According to r2SCAN, beta-pyrochlore CsW$_2$O$_6$ has a crystallographic density D$_x$ of 7.18 g/cm3, a ΔE vs. competing phases of 28 meV per atom, a cohesive energy of 6.09 eV/atom and a total DOS at the Fermi energy of 0.49 per eV per atom.
At the HSE06 level, zinc antimonite (ZnSb$_2$O$_4$) in Pbcm shows a theoretical minimum direct band gap of 3.10 eV.
At the an estimate of Ce³⁺'s light (PBEsol ΔSCF and a learned potential's force constants, scaled to measurement) level, strontium orthosilicate (Sr$_2$SiO$_4$) in Pnma shows an estimated Ce³⁺ 5d→4f emission energy of 2.33 eV.
At the r2SCAN level, W8MnAl in Cmmm shows a bulk modulus B of 259 GPa.
At the r2SCAN level, the (110) surface of Fe2CoGe in F-43m shows a vacuum work function of 4.6 eV.
According to HSE06, In8ZrRu(BO3)10 in P-1 has a theoretical band-gap energy of 2.0 eV.
At the r2SCAN level, Gd$_4$Al$_2$O$_9$ in P2$_1$/c shows a bulk modulus B of 137 GPa.
According to r2SCAN, MoSn$_{15}$Ge$_{16}$Si$_{31}$Br in P1 has a crystallographic density D$_x$ of 4.28 g/cm3, a ΔE vs. competing phases of 206 meV per atom and a cohesive energy of 3.94 eV/atom.